Calculated properties

Crystal & Symmetry & System & Theory & Remark & Result & experimental value \\
\hline
AlIn2GaO6 & R3 & in the ScIn2GaO6 lattice & DFT (PBE) & - & mean NN distance 2.005 Å; average of the 6 shortest interatomic distances from the Al site 2.031 Å & - \\
Ga4TeSe2S & P3m1 & - & PBE+D3(BJ) & doubtful & ρ_calc 4.908 g/cm³; cell length c 15.99 Å & - \\
K6ZnSe4 & P6_3mc & (0001) plane strained biaxially by -0.75% & DFT (PBE) & - & volume per atom 33 Å³ per atom & - \\
PtCu2Al & Cmmm & in the NiCu2Al lattice & DFT (PBE) & - & electronic density of states near the Fermi level (within about 0.2 eV) 0.353 states/eV per atom; ⟨vF⟩ 7.048 10⁵ m/s & - \\
NbSi7C8 & Cm & - & SevenNet-0 (machine-learned potential) & without LO-TO splitting & highest Γ-point phonon frequency 833 cm-1 & - \\
PtAgCu2 & P4/mmm & - & DFT (PBE) & without LO-TO splitting & highest Γ-point phonon frequency 231 cm-1 & - \\
Sr2RuSnO6 & I4/m & - & RPBE & - & volume per atom 14 Å³ per atom & - \\
Al2PAs & P3m1 & +1.5% biaxial strain parallel to (0001), zero out-of-plane strain & GFN1-xTB (tight binding) & - & strain-induced change in total energy 4.819 meV atom⁻¹; avg. in-plane stress (+ = tension) 2.301 GPa & - \\
MnVAsBi & P3m1 & on the lattice of MnVAsSb & WC & - & electronic density of states near the Fermi level (within about 0.2 eV) 0.687 states/eV per atom; ⟨vF⟩ 2.283 10⁵ m/s; spin polarization near the Fermi level 4.50 %; highest spin moment of any atom 2.541 μ_B & - \\
NiAuP3 & C2/m & - & DFT (PBE) & - & a 5.732 Å; lattice constant b 14.78 Å; cell length c 4.288 Å; conventional unit-cell parameter β 115.3 degrees & - \\
Na3As-type lithium phosphide & - & (11-20) plane strained biaxially by +0.5% & DFT (PBE) & - & a 4.260 Å; cell length c 7.621 Å; ρ_calc 1.441 g/cm³; mean NN distance 2.492 Å; shortest center-to-vertex distance in the Li coordination polyhedron 2.453 Å; largest Li–ligand distance in the first coordination shell 2.776 Å & unstrained Li3P (Na3As type, P63/mmc): a = 4.26, c = 7.58 Å, density 1.43 g/cm³ (298 K) \\
PdSi & P213 & - & PW91 & - & volume per atom 15 Å³ per atom & PdSi (Pnma): volume 14.65 Å³/atom (diffraction) \\
Hf3ZrO8 & P-4m2 & - & HSE06@PBE & - & theoretical band gap 6.4 eV & - \\
Mg2GeO2S2 & Cm & - & MACE-MPA-0 (machine-learned potential) & - & heat of formation -1.6 eV atom⁻¹ & - \\
NaVW2O8 & P2/c & - & PBE+U & - & volume per atom 12 Å³ per atom & - \\
SrSnO3 & P4/mbm & - & PBE+D3(BJ) & doubtful: it includes the strain energy of another functional's geometry & energy relative to the Pm-3m phase -35.92 meV atom⁻¹ & - \\
barium aluminum tantalate & P4/mmm & - & DFT-LDA & - & directionally averaged hole effective mass (harmonic mean) 1.357 m_e & - \\
In2Ga3Sb5 & R3m & - & MACE-MPA-0 (machine-learned potential) & - & bulk modulus B 45 GPa & - \\
CrTaS4 & Cmmm & [010] axis strained uniaxially by +0.75% & DFT (PBEsol) & - & a 8.002 Å; lattice constant b 8.219 Å; cell length c 3.378 Å; ρ_calc 5.400 g/cm³; mean NN distance 2.345 Å; shortest center-to-vertex distance in the Cr coordination polyhedron 2.292 Å & - \\
cubic zirconia & Fm-3m & under an applied pressure of 3 GPa & r²SCAN+rVV10 & - & directionally averaged hole effective mass (harmonic mean) 0.704 m_e & - \\
silica & Pna2_1 & - & DFT (PBE) & - & volume per atom 15 Å³ per atom & SiO2 (P3221): volume 12.58 Å³/atom (298 K, diffraction) \\
8H-zinc sulfide & P6_3mc & (0001) plane strained biaxially by -3% & DFT-LDA & - & electron effective mass m* 0.18 m_e & unstrained ZnS (phase not stated): electron mass 0.28 m_e (300 K) \\
zinc-blende germanium carbide & - & (001) plane strained biaxially by +1% & r2SCAN meta-GGA & - & volume per atom 12 Å³ per atom & - \\
WMoO6 & P21/m & +2% biaxial strain in the (001) plane, other dimensions held & rev-vdW-DF2 & - & mean NN distance 1.792 Å; shortest center-to-vertex distance in the W coordination polyhedron 1.709 Å; largest W–ligand distance in the first coordination shell 2.118 Å & - \\
Ru6GeAs & R-3m & - & PET-OMat-S (machine-learned potential) & - & elastic constant C11 363.8 GPa; elastic constant C12 237.1 GPa; elastic constant C13 139.1 GPa; elastic constant C33 355.0 GPa; elastic constant C44 -137.6 GPa & - \\
2H-silicon carbide & P6_3mc & uniaxial [0001] strain of +1%, laterally clamped & DFT (PBE) & - & theoretical band gap 2.3 eV & unstrained SiC (2H, P63mc): band gap 3.3 eV \\
LaLuGeI2 & - & ultrathin sheet, +2.4% in-plane biaxial strain & DFT (PBEsol) & - & electron effective mass m* 0.26 m_e & - \\
Sn3Se2Te & P-3m1 & (0001) plane strained biaxially by -0.75% & SevenNet-0 (machine-learned potential) & - & volume per atom 29 Å³ per atom & - \\
Nb3MoO6 & R3 & +1% biaxial strain parallel to (0001), zero out-of-plane strain & r2SCAN meta-GGA & - & theoretical band gap 0.0 eV & - \\
cubic tungsten trioxide & - & - & SevenNet-l3i5 (machine-learned potential) & without LO-TO splitting & highest Γ-point phonon frequency 587 cm-1 & - \\
AgBiV4O12 & P-1 & [010] axis strained uniaxially by +1.5% & DFT (PBE) & - & a 5.675 Å; lattice constant b 7.396 Å; cell length c 7.247 Å; ρ_calc 4.180 g/cm³; mean NN distance 1.796 Å; shortest center-to-vertex distance in the V coordination polyhedron 1.630 Å & - \\
MoS2 & - & sheet & DFT-LDA & - & electron effective mass m* 0.45 m_e & - \\